Simulation summary

| formula | symmetry | case | functional | remark | result | measured |
|---|---|---|---|---|---|---|
| orthorhombic Fe-Co compound FeCo | Pmma | - | DFT (PBEsol) | - | net magnetization 0.5 μB/atom | Fe0.5Co0.5 (Pm-3m): saturation moment per atom = 2.42 μB (magnetization) |
| tetragonal Pt-Au-Zn compound Pt3AuZn2 | P4/mmm | neutral Pt vacancy defect (next to 4 Pt and 8 Zn), supercell of 24 atoms | HSEsol | - | density of states N(E) averaged over approximately E_F ± 0.4 eV 0.260 states/eV per atom | - |
| Zr2Pd4ZnAl | P-3m1 | (10-10) surface, 11.1 Å film | DFT (r2SCAN) | - | average nearest-neighbor distance 2.582 Å; vertical distance between the film's topmost and bottommost nuclei 9.767 Å; min. internuclear distance 2.511 Å | - |
| (11-20)-oriented rhombohedral KNCO surface | R3m | film thickness 6.2 Å | HISS | - | E_vac − E_VBM 6.9 eV | - |
| orthorhombic Ag-Zn compound AgZn4 | Immm | - | WC | - | density of states N(E) averaged over approximately E_F ± 0.2 eV 0.244 states/eV per atom | - |
| cubic Sr-Ag-Bi compound Sr2AgBi | Fm-3m | neutral interstitial H atom, 32-atom supercell, elemental reference states | hybrid DFT (HSE06) | doubtful: it includes the strain energy of another functional's geometry | defect formation enthalpy ΔH_f 0.7 eV | - |
| tetragonal Ru-Ni-Al compound Ru4NiAl5 | P4/mmm | Fe substitutional on Ni, sublattice concentration 1/4 | DFT (PBEsol) | - | substitution energy E_sub 0.8 eV | - |
| (101)-oriented tetragonal V-Cr-Zn compound V5Cr4Zn surface | P4/mmm | film thickness 11.4 Å | DFT (LDA) | - | density of states N(E) averaged over approximately E_F ± 0.2 eV 1.044 states/eV per atom | - |
| (110)-oriented tetragonal Y-Ag-Al compound YAg2Al2 surface | P4/nmm | film thickness 6.4 Å | DFT (r2SCAN) | - | work function φ 3.9 eV | - |
| monoclinic magnesium vanadium chloride (MgV2Cl6) | C2/m | 2D sheet, 1L nanosheet | r2SCAN+D3(BJ) | not the ground state | average nearest-neighbor distance 2.488 Å; height difference Δz between the highest and lowest atoms 2.749 Å; cell parameter a 3.618 Å; b-axis lattice constant 18.73 Å | - |
| NaSi5Ge | Cmc21 | - | DFT (r2SCAN) | - | enthalpy of formation 0.0 eV atom⁻¹ | - |
| LiMgBN2 | I-4m2 | (100) surface, 15.1 Å film | revTPSS | doubtful: it includes the strain energy of another functional's geometry | surface energy σ 0.7 J/m² | - |
| orthorhombic W-Mo compound W6Mo | Fmmm | - | r2SCAN+SOC | - | enthalpy of formation 0.0 eV atom⁻¹ | - |
| NpPd2Si2 | I4/mmm | Zn substituting for Si, 1 in 10 | DFT (LDA) | not the ground state | density of states N(E) averaged over approximately E_F ± 0.4 eV 1.775 states/eV per atom; spin polarisation near the Fermi level 62.55 %; net μ_spin per cell 19.1 Bohr magnetons; largest local spin magnetic moment μ_spin 3.422 Bohr magnetons | - |
| (110)-oriented tetragonal Sc-Fe-Ag compound Sc2FeAg surface | P4/mmm | film thickness 4.4 Å | WC | doubtful | work function φ 2.4 eV | - |
| Ti4RuPd | P4/mmm | (110) surface, 6.5 Å film | DFT (PBEsol) | - | density of states N(E) averaged over approximately E_F ± 0.2 eV 1.611 states/eV per atom | - |